DFT results

crystal; space group; system; functional; remark; top optical phonon [cm-1]; experiment
GeHfO₄; P6̄m2; -; GGA-PBEsol; without LO-TO splitting; 1033; -
rocksalt titanium(IV) carbide; Fm3̄m; -; r²SCAN; without LO-TO splitting; 516; -
K₃TaO₈; I4̄2m; (001) plane strained biaxially by -0.75%; r²SCAN; without LO-TO splitting; 903; unstrained K3TaO8 (I-42m): highest zone-centre phonon 833 cm⁻¹ (powder, room-temperature Raman)
SnGeO4; Cmmm; +3% biaxial strain in the (010) plane; CHGNet 0.3.0 (machine-learned potential); without LO-TO splitting; 693; -
ScCuTi₂O₆; I4̄2m; -; MACE-MPA-0 (machine-learned potential); without LO-TO splitting; 835; -
Mo₂S₂SeTe; P3m1; +1% biaxial strain parallel to (0001), zero out-of-plane strain; DFT-LDA; without LO-TO splitting; 433; -
Cd₃Hg₃S₄Se₂; P3m1; -; Stillinger-Weber (force field); without LO-TO splitting; 368; -
CoNiIn₂; P4/mmm; -; GGA-PBEsol; without LO-TO splitting; 197; -